First-principles data

BaMgS2O8 (R-3) by HSE => calculated width of the largest electronic gap close to E_F 8.160 eV, calculated E_LUMO − E_HOMO 8.160 eV
stannite Cu2CdGeSe4 (I-42m, No. 121), Li_Cd defect, 1 in every 4 substituted by HSE => calculated width of the largest electronic gap close to E_F 1.051 eV, calculated E_LUMO − E_HOMO 0.000 eV [measured: Cu2CdGeSe4 (I-42m): optical gap = 1.2 eV (taken as a direct gap, at 300 K, from a Tauc plot of absorption, on a single crystal)]
Ba2LaRuO6 (P-1, No. 2), Ra_La defect, 1 in every 4 substituted by HISS (remark: not the ground state) => calculated width of the largest electronic gap close to E_F 2.144 eV, calculated E_LUMO − E_HOMO 0.000 eV, net spin magnetic moment per cell 11 μ_B
H2InPO5 (P-1, No. 2), neutral v_O defect (site 5 of 5), calculated in a cell of 36 atoms by HSE => calculated width of the largest electronic gap close to E_F 4.750 eV, calculated E_LUMO − E_HOMO 4.750 eV
Gd2Si2O7 (C2/m) by PBE0 => calculated width of the largest electronic gap close to E_F 7.098 eV, calculated E_LUMO − E_HOMO 7.098 eV, largest on-site spin moment 6.928 μ_B
wolframite-type GaTaO4 (P2/c) by HSE => calculated width of the largest electronic gap close to E_F 5.133 eV, calculated E_LUMO − E_HOMO 5.133 eV [measured: band gap = 4.61 eV (powder, diffuse reflectance)]
zircon ScVO4, Se_V defect, 1 in every 6 substituted by HSE => calculated width of the largest electronic gap close to E_F 2.508 eV, calculated E_LUMO − E_HOMO 0.975 eV, net spin magnetic moment per cell 1 μ_B, largest on-site spin moment 0.173 μ_B [measured: undoped ScVO4 (I41/amd): optical gap = 3.49 eV (77 K, lowest band of the luminescence excitation spectrum)]
α-Ga2O3 (R-3c, No. 167), Ge_O defect, 1 in every 24 substituted by HSE => calculated width of the largest electronic gap close to E_F 2.356 eV, calculated E_LUMO − E_HOMO 2.356 eV [measured: undoped Ga2O3 (α, corundum, R-3c): band gap = 5.1 eV]
B1 SrO, Ir_Sr defect, 1 in every 27 substituted by HSE (remark: doubtful) => calculated width of the largest electronic gap close to E_F 1.482 eV [measured: undoped SrO (Fm-3m): band gap = 5.7 eV]
Ba3Sc2WO9 (P-3m1, No. 164), neutral v_O defect (next to 2 Sc), calculated in a cell of 30 atoms by DD-RSH-CAM (remark: doubtful: the moment doesn't fit the electron count, so bands are partly filled on this k-mesh) => calculated width of the largest electronic gap close to E_F 2.664 eV, calculated E_LUMO − E_HOMO 0.000 eV, net spin magnetic moment per cell 1.5 μ_B, largest on-site spin moment 0.289 μ_B
NaTePO5 (P-1, No. 2) by r2SCAN0 => calculated width of the largest electronic gap close to E_F 6.356 eV, calculated E_LUMO − E_HOMO 6.356 eV [measured: band gap = 3.83 eV (powder, 298 K, UV-vis-NIR diffuse reflectance)]
Ga2Te3 (I41md, No. 109), Sb_Te defect (2-fold site), 1 in every 18 substituted by PBE0 => calculated width of the largest electronic gap close to E_F 1.539 eV, calculated E_LUMO − E_HOMO 1.539 eV, net spin magnetic moment per cell 1 μ_B, largest on-site spin moment 0.384 μ_B [measured: undoped Ga2Te3 (F-43m): band gap = 1.1 eV (298 K)]
CsY2F7 (Cmmm, No. 65), neutral v_F defect (site 2 of 3), calculated in a cell of 40 atoms by r2SCANh => calculated width of the largest electronic gap close to E_F 5.356 eV, calculated E_LUMO − E_HOMO 1.775 eV, net spin magnetic moment per cell 1 μ_B, largest on-site spin moment 0.053 μ_B
monoclinic LaVO4 by GW (G₀W₀@r2SCAN) => calculated width of the largest electronic gap close to E_F 5.937 eV, calculated E_LUMO − E_HOMO 5.937 eV [measured: band gap = 3.5 eV (monoclinic monazite, powder)]
monoclinic Cu2SiS3, Sb_Si defect, 25% Sb-doped by HSE => calculated width of the largest electronic gap close to E_F 2.123 eV, calculated E_LUMO − E_HOMO 0.000 eV [measured: undoped Cu2SiS3 (Cc): band gap = 2.56 eV (powder)]
WMoS2Se2, Cl substituting for S (next to 2 Mo and 1 W) in a sheet, 1 in 12 by GGA-PBEsol => calculated width of the largest electronic gap close to E_F 1.476 eV, calculated E_LUMO − E_HOMO 0.000 eV